Calculated properties

- barium gallium oxide (BaGa12O19) (P63mc): DFT-HSE06 calculated smallest direct gap 4.11 eV, calculated Eg (with SOC) 4.08 eV
- AlNb3O6 (P6322): DFT-HSE06 calculated smallest direct gap 2.30 eV
- potassium copper oxide (KCuO2) (Pmmm): DFT-HSE06 calculated smallest direct gap 2.95 eV
- TcH8As4O16 (P-1): HSE06+D3 calculated smallest direct gap 3.40 eV, theoretical density 3.50 g cm⁻³, decomposition energy ΔEd (compound minus competing phases) 31 meV/atom
- Ga3Ge2AsSe3 (P21): r2SCANh calculated smallest direct gap 1.89 eV, calculated Eg (with SOC) 1.81 eV, theoretical density 5.08 g cm⁻³, decomposition energy ΔEd (compound minus competing phases) 71 meV/atom
- KCuTe2Se2 (P21): DFT-r2SCAN calculated smallest direct gap 0.89 eV
- RaSiO3 (P63/mmc): DFT-HSE06 calculated smallest direct gap 6.26 eV
- plutonium vanadium oxide (PuV4O12) (Pbcn): DFT-HSE06 calculated smallest direct gap 3.32 eV
- NaMo3Tc3Te3Se3S2 (R3): DFT-HSE06 calculated smallest direct gap 1.71 eV
- cadmium phosphide (CdP2) (I4122): DFT-HSE06 calculated smallest direct gap 2.17 eV; vs observed: CdP2 (P43212): band gap = 2.02 eV (single crystal, 293 K)
- BeAl2CSe2 (I-4m2): DFT-HSE06 calculated smallest direct gap 2.68 eV
- NbSeBr3 (P2/c): DFT-HSE06 calculated smallest direct gap 1.82 eV
- sodium lanthanum antimonide (Na6LaSb3) (R-3m): DFT-HSE06 calculated smallest direct gap 1.15 eV, theoretical density 3.92 g cm⁻³, decomposition energy ΔEd (compound minus competing phases) 56 meV/atom
- CuB4S5 (C2/m): DFT-r2SCAN calculated smallest direct gap 1.75 eV
- As2S (Cmcm): DFT-HSE06 calculated smallest direct gap 0.70 eV
- 2H-GaAs: DFT-HSE06 calculated smallest direct gap 1.33 eV; vs observed: GaAs (zincblende, F-43m): band gap = 1.43 eV